Calculations on In<sub>2</sub>Ga<sub>2</sub>P<sub>3</sub>As (No. 38) with DFT-r2SCAN yield an isotropic shear modulus μ (Hill approximation) of 41.31 GPa, a VRH Young's modulus of 104.7 GPa, an isotropic Poisson ratio (VRH) of 0.267, an estimated Vickers hardness (empirical correlation) of 6.238 GPa, a polycrystalline longitudinal elastic wave velocity v<sub>l</sub> of 5.245 km/s and a polycrystalline shear wave velocity of 2.958 km/s.
With DFT-PBEsol, we obtain for Ge<sub>3</sub>C(11-20) surface (No. 160) (7.3 Å film) an electronic density of states near the Fermi level (within about 0.2 eV) of 0.232 states/eV per atom.
Calculations on the (11-20) surface of GaAlNP (P3m1) (3.5 Å film) with DFT-PBEsol yield a surface energy σ of 0.45 J m-2.
Calculations on MgZnSe<sub>2</sub>(11-20) surface (No. 156) (10.2 Å film) with PET-OMAD-S (machine-learned potential) yield a surface energy σ of 0.37 J m-2.
Calculations on zircon-type HfSiO<sub>4</sub>(110) surface (9.2 Å film) with DFT (LDA) yield a valence band maximum below the vacuum level of 8.18 eV.
Calculations on Pd<sub>3</sub>Fe(100) surface (No. 59) (8.9 Å film) with DFT-PBE yield a WF of 4.94 eV.
Calculations on substitutional Ag on the Pt site (Ag<sub>Pt</sub>) (site 1 of 3) in Y<sub>3</sub>Pt<sub>4</sub> (No. 148) (1 in 16) with DFT-PBEsol yield a substitutional energy of 1.59 eV.
Calculations on InGaAlP<sub>3</sub>(11-20) surface (No. 156) (7.9 Å film) with DFT-PBEsol yield a surface energy σ of 0.78 J m-2.
With DFT-PBE, we obtain for NiAu(10-10) surface (No. 166) (5.7 Å film) an electronic density of states near the Fermi level (within about 0.2 eV) of 1.272 states/eV per atom, a spin polarization ratio near the Fermi energy of -70.17 % and a maximum atom-resolved spin moment of 0.726 Bohr magnetons.
With LAK, we obtain for Mg2Zn2SiGeO8 (Imm2) (remark: doubtful: it includes the strain energy of another functional's geometry) an alloy formation enthalpy from the Imma parent compounds MgZnSiO<sub>4</sub> and MgZnGeO<sub>4</sub> of 5.239 meV per atom.
With SevenNet-l3i5 (machine-learned potential), we obtain for CoPtNi(100) surface (No. 44) (6.6 Å film) a surface energy σ of 2.53 J m-2.
With DFT-PBE, we obtain for CdHgZnTe<sub>3</sub> (No. 8) a min. optical phonon freq. at Γ (imag. as negative) of 27.47 cm-1.
With DFT-r2SCAN, we obtain for HfTa<sub>3</sub>Se<sub>7</sub>O (No. 25) an electronic density of states near the Fermi level (within about 0.4 eV) of 0.394 states/eV per atom.
Calculations on the (010) surface of W3Ag (Cmmm) (8.8 Å film) with DFT-PBE yield an electronic density of states near the Fermi level (within about 0.2 eV) of 0.839 states/eV per atom.
Calculations on a (0001)-oriented surface of low quartz (SiO<sub>2</sub>) (7.3 Å film) with HSE06@PBE yield a calculated direct band gap of 5.579 eV. Experimentally, bulk SiO2 (P42/mnm) has an optical gap of 8.75 eV (single crystal, 290 K, optical absorption threshold).
With rev-vdW-DF2, we obtain for NbWSe4 (C2/m) (remark: doubtful: it includes the strain energy of another functional's geometry) an enthalpy of formation of -0.67 eV atom⁻¹.
Calculations on Sb<sub>2</sub>Te<sub>3</sub> (No. 62) with DFT (LDA) (remark: without LO-TO splitting) yield a top zone-centre optical mode of 166 cm-1. Measurements on Sb2Te3 (rhombohedral, R-3m) find a highest zone-centre phonon of 165 cm⁻¹ (Raman spectroscopy).
Calculations on Cd(001) surface (No. 139) (4.3 Å film) with DFT (LDA) (remark: doubtful: it includes the strain energy of another functional's geometry) yield a surface energy σ of 0.99 J m-2. Experimentally, Cd (phase not stated) has a mean surface energy of 0.67 J/m² (573 K).
Calculations on YGe<sub>2</sub>TaO<sub>8</sub> (No. 82) with SevenNet-0 (machine-learned potential) yield an isotropic shear modulus μ (Hill approximation) of 69.69 GPa, a VRH Young's modulus of 186.7 GPa, an elastic stiffness c11 of 344.0 GPa, an elastic stiffness c12 of 161.2 GPa, an elastic stiffness c13 of 130.3 GPa and an elastic stiffness c33 of 247.5 GPa.
With DFT-PBE, we obtain for ZrSiN<sub>2</sub>O(010) surface (No. 9) (11.5 Å film) an electron affinity χ of 3.51 eV.
With DFT (LDA), we obtain for a neutral Cu interstitial (Cu<sub>i</sub>) in GaAlN<sub>2</sub> (No. 156) (under +2% of biaxial strain in the (0001) plane, 32-atom cell, from the pure elements) (remark: doubtful: it includes the strain energy of another functional's geometry) a formation enthalpy of 5.11 eV.
Calculations on a (001)-oriented slab of WSi<sub>2</sub> (about 8 Å thick, with As for the outermost Si) with DFT-r2SCAN yield a WF of 4.98 eV.
Calculations on FeCoPtPdNi8 (Pm) with DFT-PBE yield an electronic density of states near the Fermi level (within about 0.4 eV) of 1.265 states/eV per atom, a spin polarization ratio near the Fermi energy of -62.48 %, a maximum atom-resolved spin moment of 2.939 Bohr magnetons and an alloy formation enthalpy from the Pm parent compounds Fe<sub>2</sub>PtPdNi<sub>8</sub> and Co<sub>2</sub>PtPdNi<sub>8</sub> of 0.385 meV per atom.
Calculations on MnSnAs<sub>2</sub>O<sub>8</sub> (No. 12) with PET-OMat-S (machine-learned potential) yield a K<sub>0</sub> of 68 GPa.
Calculations on the (010) surface of CoFe (Cmmm) (8.0 Å film) with DFT-PBEsol yield a WF of 5.03 eV.
With DFT-PBE, we obtain for neutral antisite Al on the Ti sublattice (Al<sub>Ti</sub>) (next to 2 Al, 3 As, 6 Pt and 4 Ti) in Ti<sub>2</sub>Pt<sub>2</sub>AlAs (No. 31) (24-atom cell, from the pure elements) (remark: doubtful: it includes the strain energy of another functional's geometry) a formation enthalpy of 1.96 eV.
Calculations on alpha-Co (No. 194) with DFT-PBEsol yield a magnetic moment per atom of 1.58 μ_B/atom. When it is measured, the saturation moment per atom is 1.72 μB (extrapolated to 0 K).
With DFT-PBEsol, we obtain for substitutional N on the C site (N<sub>C</sub>) in Tl<sub>2</sub>VCS (No. 187) (1 in 7) a unit-cell parameter a of 3.457 Å, a cell parameter along the c axis of 9.349 Å, an average distance from the dopant site to its 3 nearest neighbors of 1.945 Å and a ΔV<sub>atom</sub>/V<sub>atom</sub> of -0.225 %.
With HSE06@PBE, we obtain for a freestanding sheet of 4H-SnS<sub>2</sub> (4 layers) (remark: doubtful) a valence band maximum below the vacuum level of 7.16 eV. In the lab, SnS2 (P-3m1) shows an ionisation energy of 6.44 eV (single crystal, 300 K, slight surface contamination, possible band bending, XPS).
Calculations on RuCoAl<sub>2</sub> (No. 123) with DFT (LDA) yield an electronic density of states near the Fermi level (within about 0.2 eV) of 0.584 states/eV per atom and an avg. Fermi velocity v<sub>F</sub> of 3.757 10⁵ m/s.
With HSE06@PBE, we obtain for ZrSnS<sub>4</sub> (No. 74) (remark: doubtful: the step to a band edge, which was taken from another method's bands, may not hold here) a calculated energy band gap of 1.18 eV.
With DFT-PBE, we obtain for a neutral Sn vacancy (site 2 of 2) in Ge3Sn (P3m1) (32-atom cell, Ge-rich) a formation enthalpy of 0.62 eV.